Computed values

formula & space group & case & method & result & expt. \\
\hline
tetragonal CdHgLi$_2$Rb$_2$S$_4$ & #115 & - & r²SCAN+rVV10 & incompressibility 30 GPa & - \\
trigonal As$_2$Li$_3$Na$_3$ & #164 & - & r2SCAN & formation enthalpy -0.68 eV atom⁻¹ & - \\
monoclinic BiLiO$_2$ & #14 & gap: G0W0 & derived from HSE06, and from the Bethe-Salpeter equation (on r²SCAN's bands, from G0W0's gap), with any spin-orbit correction & lowest bright exciton energy (incl. any SOC shift) 3.43 eV & - \\
emplectite BiCuS$_2$ & - & - & AMSET without the carriers' screening of phonons (r²SCAN's bands fitted to HSE06's, with spin-orbit coupling) & AMSET electron drift mobility at T = 600 K 10 cm² V⁻¹ s⁻¹; peak n-type thermoelectric power factor S²σ at 600 K from AMSET 26.3 μW/(cm K²); S (AMSET, n$_e$ = 10¹⁹ cm⁻³, T = 600 K) -473 μV/K; zT_max (n-type, 600 K, assumed κ$_{lat}$) 0.72; electron drift mobility along the second-best axis at T = 600 K from AMSET 10 cm² V⁻¹ s⁻¹; Fröhlich scattering rate for electrons in the pristine material at 600 K 165.2 per ps & - \\
monoclinic AsPS$_6$Si & #9 & - & r²SCAN+rVV10 & calculated density 2.52 g/cm3; decomposition energy ΔE$_d$ (compound minus competing phases) 88 meV atom⁻¹; cohesive energy 3.64 eV atom⁻¹ & - \\
cubic ammonium fluosilicate & #225 & - & rev-vdW-DF2 & calculated density 1.82 g/cm3; decomposition energy ΔE$_d$ (compound minus competing phases) 19 meV atom⁻¹ & density 2.011 g/cm³ (298 K) \\
orthorhombic iridium diphosphide & #61 & - & HSE06 & calculated min. direct gap 1.64 eV & - \\
monoclinic Cu$_2$HfSe$_3$ & #12 & temperature: 600, bands: hse06, carriers: holes, doping: 19 & r²SCAN's bands fitted to HSE06's (with spin-orbit coupling) & band-gap energy of the bands employed, from HSE06 with spin-orbit coupling (SOC) 1.15 eV & - \\
trigonal Ba$_5$Nb$_4$O$_{15}$ & #164 & - & r2SCAN & volume 14.4 Å³ per atom & volume 14.28 Å³/atom (298 K, diffraction) \\
trigonal Al$_4$N$_{10}$ScTi$_5$ & #156 & spin-orbit: if heavy & isotropic Eliashberg theory in r²SCAN & isotropic Eliashberg T$_c$ 9.2 K & - \\
hexagonal Ba$_3$MoN$_3$ & #176 & - & r2SCAN & shear elastic modulus 21 GPa; tensile modulus 54 GPa & - \\
orthorhombic Cu$_2$LaO$_4$(102) surface & #65 & - & r2SCAN & work function φ 4.59 eV & - \\